DFT results

Compound	Space group	Case	Theory	Volume [A^3/atom]	measured
potassium cadmium trichloride (KCdCl3)	Pnma, no. 62	-	PBE	27.4	-
Cl7CuMo2	P21/m, no. 11	-	r2SCAN+rVV10	24.0	-
CoFeSe4	P2/m	-	r2SCAN	16.9	-
Li4Mg2Ru2O9	C2/m	-	r2SCAN	9.5	-
Ba2Se3Te	P1, no. 1	-	r2SCAN+rVV10	34.9	-
O4SeTe	Ima2, no. 46	-	r2SCAN	15.7	O4SeTe (P1): volume = 15.14 Å³/atom (diffraction)
Ca2Te3Y	P63/mcm, no. 193	-	PBE	31.9	-
CaFe2Br6	Pnnm	-	r2SCAN+U+rVV10	26.9	-
Ti5S8	C2/m	-	r2SCAN	18.1	-
half-Heusler MnRhSb	-	-	r2SCAN+rVV10	18.7	volume = 19.34 Å³/atom (diffraction)
Mn2Ti	Fd-3m, no. 227	treated as non-magnetic	r2SCAN	12.4	Mn2Ti (P63/mmc): volume = 13.38 Å³/atom (diffraction)
ClGdSi	P-3m1, no. 164	-	r2SCAN+rVV10	23.1	-
Be3Os	Fm-3m, no. 225	-	r2SCAN	9.6	-
CaO6TeZr	Pna21, no. 33	-	r2SCAN	12.8	-
Al2BaPd3	P6/mmm, no. 191	-	r2SCAN	19.3	-
B2FeIr5Sc2	P4/mbm, no. 127	-	r2SCAN	13.3	volume = 13.30 Å³/atom (diffraction)
AlGe2HO6	Pnma, no. 62	-	r2SCAN	8.6	-
ClReSi4Th3	P-3m1, no. 164	-	r2SCAN+rVV10	22.4	-
CrO4Si	I41md, no. 109	-	r2SCAN+U	8.6	-
lead lutetium tantalate (Pb2LuTaO6)	Fm-3m, no. 225	-	r2SCAN	14.2	-
Cd2Pd2U	I4/mmm, no. 139	-	r2SCAN	19.5	-
Pd2PtZr6	I4/mcm, no. 140	-	r2SCAN	20.2	-
AsAuSr	P63/mmc, no. 194	-	r2SCAN+rVV10	24.3	-
NaCdF3	Im-3	-	r2SCAN	14.6	-